PBE+D3(BJ) run on tin monoxide (SnO), two-dimensional crystal, +4% uniaxial strain along the shortest lattice vector finished: energy relative to the unstrained cell = -0.492 meV/atom, uniaxial stress, positive in tension = -0.082 N/m
PBEsol run on AuCuO2Rb6 (P-6m2, no. 187), +1.2% (0001) biaxial strain finished: lattice constant a = 7.577 Å, lattice constant c = 6.860 Å, density = 3.921 g/cm³, mean distance to the nearest neighbour = 2.882 Å, shortest distance from Cu to its first shell of neighbours = 3.792 Å, longest distance from Cu to its first shell of neighbours = 4.697 Å
PBE run on B6CoFe5 (Amm2, no. 38), +1.2% (100) biaxial strain finished: net magnetic moment = 0.6 μB per atom
PET-OMat-S (machine-learned potential) run on beryllium oxide (BeO) (F-43m, no. 216), +0.8% (111) biaxial strain finished: energy relative to the unstrained cell = 1.524 meV/atom, mean in-plane stress, positive in tension = 4.127 GPa
PBE run on strontium hydride fluoride (SrHF) (F-43m, no. 216), -0.75% (001) biaxial strain finished: volume = 17 Å³ per atom
PBE run on CNNbTa (P4/mmm, no. 123), +1.2% (001) biaxial strain finished: volume = 11 Å³ per atom
HSE06 run on Ge2SbScTe5 (P3m1, no. 156) finished: calculated band gap = 0.6 eV
PBEsol run on Al4AsBi2Sb (P-42m, no. 111) finished: formation energy = 0.0 eV per atom
PBEsol+D3(BJ) run on Ag2AlGaS4 (I-4, no. 82) finished: formation energy = -0.7 eV per atom
r2SCAN run on Pd4Y3 (R-3, no. 148), 1 GPa finished: volume = 20 Å³ per atom
PBE run on Ge5Si3 (P3m1, no. 156), under uniaxial strain of +1.6% in the [1-100] direction, other dimensions fixed finished: calculated smallest direct gap = 0.153 eV
PBEsol run on yttrium niobate (YNbO4) (P2/c, no. 13), Pc before optimization finished: calculated smallest direct gap = 3.715 eV [experimental value: YNbO4 (monoclinic fergusonite, C2/c): band gap 4.55 eV (powder, UV-vis diffuse reflectance)]